Calculated properties

HfZr2Se3Te3 (space group Cm) by r2SCAN+D3(BJ) -> density of states within about 0.4 eV of the Fermi level 0.190 states/eV per atom
InHf4Te8 (space group R-3m) by optB86b-vdW -> density of states within about 0.4 eV of the Fermi level 0.366 states/eV per atom
Hf3Mo2Pd (space group Cmmm) by HSE06 hybrid DFT -> density of states within about 0.2 eV of the Fermi level 0.766 states/eV per atom
KAs (space group P212121), (001) face, 11.5 Å thin film by HISS -> calculated band gap 1.5 eV
Ag2GaS3 (space group Cc), (010) surface, 6.0 Å film by r2SCAN+D4 -> density of states within about 0.2 eV of the Fermi level 0.826 states/eV per atom
YTi2Ni9 (space group R-3m) by HSE06 hybrid DFT -> formation energy -0.2 eV/atom
NbHfAlO6 (space group P42nm), (100) face, 9.3 Å thin film by r2SCAN meta-GGA -> electron affinity 4.9 eV
hexagonal InGaO3 (space group P63/mmc), V substituting for Ga, 1 in 6 by optB88-vdW -> net spin moment of the cell 1.933 μB, largest spin moment on one atom 1.702 μB
Al3ZnCo2 (space group P4/mmm), (110) face, 8.1 Å thin film by GGA-PBEsol -> surface energy 1.7 J/m2
FePt3Ni3 (space group R3m), (11-20) surface, 6.6 Å film by EAM (force field) -> surface energy 2.4 J/m2
Al3CuY2 (space group P63/mmc) by GGA-PBEsol -> bulk modulus 86 GPa
Ba2AgCu (space group Pmc21), La substituting for Ba (next to 4 Ag and 3 Cu), 1 in 16 by r2SCAN meta-GGA -> substitution energy 0.2 eV
Zn4FeSc5 (space group P4/mmm), (110) face, 9.1 Å thin film by SevenNet-l3i5 (machine-learned potential) -> surface energy 0.8 J/m2
HgZn2O3 (space group C2/m) by BEEF-vdW -> volume 13 Å³/atom
Pt4ScCa2Si3 (space group C222) by GGA-PBEsol -> lattice constant a 5.833 Å, lattice constant b 5.873 Å, lattice constant c 10.51 Å
PtNiNb (space group Pmmn) by SevenNet-l3i5 (machine-learned potential) -> formation energy -0.5 eV/atom
Mn10Ge3Si3 (space group P-62m), neutral Ge-on-Si antisite, 32-atom cell by r2SCAN meta-GGA -> density of states within about 0.4 eV of the Fermi level 0.418 states/eV per atom, spin polarisation near the Fermi level -23.01 %, net spin moment of the cell 58.05 μB, largest spin moment on one atom 3.447 μB
TlAuSb (space group Pna21) by r2SCAN meta-GGA -> formation energy -0.1 eV/atom
Zr4N4At3I (space group Fmm2) by DD-r2SCANH -> calculated band gap 2.0 eV
PbGe3Se3Te (space group Cm) by GGA-PBEsol -> lattice constant a 7.045 Å, lattice constant b 4.064 Å, lattice constant c 13.87 Å, density 6.700 g/cm³, mean distance to the nearest neighbour 2.786 Å, mean distance from Pb to its 3 nearest neighbours 2.908 Å
RhKRb2Cl6 (space group P-3m1), (10-10) face, 12.1 Å thin film by sX-LDA -> calculated smallest direct gap 3.760 eV
Y3PSe2 (space group P-3m1), (10-10) face, 13.8 Å thin film by rMS-RPBEl -> density of states within about 0.2 eV of the Fermi level 0.385 states/eV per atom
GaScMg (space group P63/mmc), (10-10) face, 8.2 Å thin film by r2SCAN meta-GGA -> calculated band gap 0.0 eV
CuTiHf (space group I4mm), (110) face, 8.6 Å thin film by AM05 (remark: doubtful: it includes the strain energy of another functional's geometry) -> surface energy 2.3 J/m2
Pd2AuGa2 (space group P4/mbm), (100) surface, 10.7 Å film by GGA-PBEsol -> work function 4.9 eV
HfZr2NbN4 (space group R3m) by HSE06 hybrid DFT -> calculated band gap 0.0 eV
Lu2Si2O7 (space group C2/m), Ru-for-Si substitution (Ru_Si), substituted fraction x = 1/6 by r2SCAN meta-GGA (remark: doubtful) -> calculated widest gap near the Fermi level 2.039 eV [measured: undoped Lu2Si2O7 (C2/m): optical gap = 7.15 eV (10 K, exciton peak in synchrotron VUV luminescence excitation)]
Cu6Ag6Ru3Co (space group Pm) by HSE12 -> density of states within about 0.4 eV of the Fermi level 0.305 states/eV per atom, spin polarisation near the Fermi level -20.89 %, largest spin moment on one atom 2.470 μB
Sn2In4Au3 (space group P3m1), Sb-for-Sn substitution (Sb_Sn) (site 1 of 2), substituted fraction x = 1/8 by r2SCAN meta-GGA (remark: doubtful) -> substitution energy 0.3 eV
BaSrTl2I6 (space group R3) by HISS -> calculated widest gap near the Fermi level 4.531 eV, calculated gap between filled and empty levels 4.531 eV
In2IrBa (space group Cmcm), (001) face, 4.0 Å thin film by HSE03+SOC -> work function 3.3 eV
Rh2O3(II)-type Fe2O3, Sn-for-Fe substitution (Sn_Fe), substituted fraction x = 1/16 by r2SCAN meta-GGA -> calculated gap between filled and empty levels 0.000 eV